Crystal	Space group	System	observed	Functional	Remark	Result
PdNi3Si4	Pm	+1.5% biaxial strain in the (100) plane	-	GGA-PBE	-	lattice parameter along the a axis 5.250 Å; b lattice parameter 3.422 Å; lattice constant c 5.875 Å; mass per unit volume 6.212 g/cm3; average nearest-neighbor distance 2.333 Å; shortest Si–neighbor distance in the first coordination shell 2.266 Å
tetragonal PbHf2W2S6 (lead hafnium tungsten sulfide)	#123	-	-	PET-OMAD-S (machine-learned potential)	-	elastic stiffness coefficient c44 46.57 GPa
rock-salt TiN	#225	+0.75% biaxial strain in the (001) plane	-	PBE+D3(BJ)-ATM	-	lowest ω_opt(Γ) (< 0 if imaginary) 507.0 1/cm
GdOBr	P4/nmm	-3% biaxial strain in the (001) plane	-	HSE	-	net spin moment 2.3 μ_B/atom
tetragonal KGdIr2S6 (potassium gadolinium iridium sulfide)	#123	at 2 GPa	-	GGA-PBE	-	volume strain εV -2.089 %
tetragonal Li5Cl4Br	#139	at 4 GPa	-	PET-OMAD-S (machine-learned potential)	-	volume 15 A^3/atom
orthorhombic Fe2C (iron carbide)	#58	spins ferromagnetic	-	GGA-PBEsol	-	D(E) averaged from about 0.2 eV below to about 0.2 eV above EF 0.817 states/eV per atom; spin polarization near the Fermi level -51.14 %; largest on-site spin moment 1.541 μB
fcc Ni	-	spins ferromagnetic	Ni (fcc, Fm-3m): ordered moment 0.6 μB (for Ni, 0 K, neutron diffraction)	GGA-PBEsol	-	largest on-site spin moment 0.653 μB
rhombohedral NiAgCu2 intermetallic	#166	-	-	EAM (force field)	-	K0 115 GPa
tetragonal In4P2AsSb	#115	-	-	GFN1-xTB (tight binding)	without LO-TO splitting	ω_max(Γ) 333 1/cm
CaCO3	Pnma	+1% biaxial strain in the (010) plane	unstrained CaCO3 (Pnma): volume 12.53 Å³/atom (diffraction)	GGA-PBE	-	volume 13 A^3/atom
TiVSi4	F222	-	-	GGA-PBEsol	-	volume 13 A^3/atom
hexagonal MoP (molybdenum phosphide)	#194	-1.5% uniaxial strain along [1-100]	-	GGA-PBEsol	doubtful	total density of states (TDOS) at EF 0.437 states/eV per atom
MoSSe	P63mc	+1.6% biaxial strain in the (0001) plane	-	PBE+D3(BJ)	-	lowest ω_opt(Γ) (< 0 if imaginary) 32.12 1/cm
tapiolite-(Mn) (Ta2MnO6)	-	-	-	GGA-PBE	doubtful: it includes the strain energy of another functional's geometry	ΔEf -2.7 eV atom⁻¹
hexagonal Ga2TeSe	#187	-	-	PET-OMAD-S+D3(BJ) (machine-learned potential)	-	volume 25 A^3/atom
tetragonal Pb2AlNbO6 (lead aluminum niobium oxide)	#123	-	-	MACE-MPA-0 (machine-learned potential)	-	ΔEf -2.2 eV atom⁻¹
RbSn2AsBr2	P-6m2	-	-	PET-OMat-S (machine-learned potential)	-	Voigt–Reuss–Hill shear modulus 10.27 GPa; polycrystalline Young's modulus (Hill) 27.09 GPa; elastic stiffness coefficient c11 32.88 GPa; elastic stiffness coefficient c12 19.01 GPa; elastic stiffness coefficient c13 17.83 GPa; elastic stiffness coefficient c33 52.15 GPa
cubic TaNi3 intermetallic	#225	-	-	r²SCAN	-	D(E) averaged from about 0.2 eV below to about 0.2 eV above EF 1.082 states/eV per atom; mean carrier speed at the Fermi energy 2.694 10⁵ m/s
Mn5O8	C2/m	-	-	LDA	doubtful: it includes the strain energy of another functional's geometry	ΔEf -1.9 eV atom⁻¹
MgHgF4	Cmmm	+0.8% biaxial strain in the (100) plane	-	HSE06@PBE	-	computed band gap 4.0 eV
rhombohedral Sn3SiO8	#148	-	-	GGA-PBE	without LO-TO splitting	ω_max(Γ) 686 1/cm
monoclinic ScInAl2N4 (scandium indium aluminum nitride)	#10	+2% biaxial strain in the (001) plane	-	GW (G0W0@PBE)	-	computed band gap 2.5 eV
monoclinic Al4PAs3	#8	-0.75% biaxial strain in the (001) plane	-	GGA-PBEsol	-	CBM effective mass 0.36 m₀